rVV10 gives alpha-divanadium carbide an atomic volume of 11.1 Å³ per atom. Experiment gives it a volume of 10.99 Å³/atom (diffraction).
B3LYP gives alpha-cobalt (space group P63/mmc, no. 194) a spin moment of cobalt of 1.98 Bohr magnetons. In experiments on it, the ordered moment is 1.71 μB (powder, for Co).
r2SCAN+D4 gives vacancy-ordered double perovskite cesium tellurium iodide an atomic volume of 45.6 Å³ per atom.
vdW-DF2 gives Cs2Hg3I8 (space group Cm, no. 8) an enthalpy of formation of -0.66 eV atom⁻¹.
BLYP gives orthorhombic perovskite thulium orthoferrite a static dielectric constant of 66.7.
r2SCAN+rVV10, at 300 K with vibrations predicts that B1 lanthanum monotelluride has an atomic volume of 34.1 Å³ per atom. Experimentally, LaTe (Fm-3m) has a volume of 33.22 Å³/atom (diffraction).
r2SCAN-L predicts that pyrite-type nickel diselenide has an enthalpy of formation of -0.24 eV atom⁻¹. In the lab, it shows a formation enthalpy of -26 kcal/mol (298 K).
r2SCAN+D4 gives CeMoO4Cl (space group Pc, no. 7) a spin moment of cerium of 0.93 Bohr magnetons and a spin moment of molybdenum of 0.01 Bohr magnetons.
RPBE predicts that La5Si3 (space group I4/mcm, no. 140) has a lattice parameter a of 8.071 Å and a cell parameter along the c axis of 14.159 Å. In the lab, it shows a = 7.95, c = 14.04 Å (Cr5B3 type).
r2SCAN0 gives shandite-type Co3Sn2S2 a lattice parameter a of 5.477 Å and a cell parameter along the c axis of 13.372 Å. When it is measured, a = 5.369 Å (rhombohedral, 300 K).
G0W0 from r2SCAN predicts that claudetite (As2O3) (space group P21/c) (on the r2SCAN+rVV10 structure) has a computed min. direct gap of 6.16 eV. In the lab, it shows a band gap of 4.0 eV (monoclinic).
optB88-vdW predicts that pyrochlore Sn2Ta2O7 has an enthalpy of formation of -2.47 eV atom⁻¹.
vdW-DF3-opt2 gives hcp gadolinium a second-order elastic constant C33 of 74.5 GPa, a second-order elastic constant C44 of 20.2 GPa and a second-order elastic constant C66 of 23.6 GPa. When it is measured, the C33 is 71.2 GPa (single crystal) and the C44 is 20.8 GPa (hexagonal, single crystal, 298 K).
DFT-PBE predicts that barium zinc tungstate (Ba2ZnWO6) (space group Fm-3m, no. 225) has an atomic volume of 13.8 Å³ per atom. Measurements on Ba2ZnWO6 (Fm-3m) find a volume of 13.37 Å³/atom (diffraction).
revPBE+D3 gives molybdenum tribromide (MoBr3) (space group Pmmn, no. 59) an atomic volume of 27.3 Å³ per atom. In the lab, it shows a volume of 28.53 Å³/atom (diffraction).
DFT-PBE predicts that galena (lead(II) sulfide) (space group Fm-3m, no. 225) has a high-frequency relative permittivity of 15.8. Experimentally, it has an electronic permittivity of 18.4 (NaCl type, 77 K).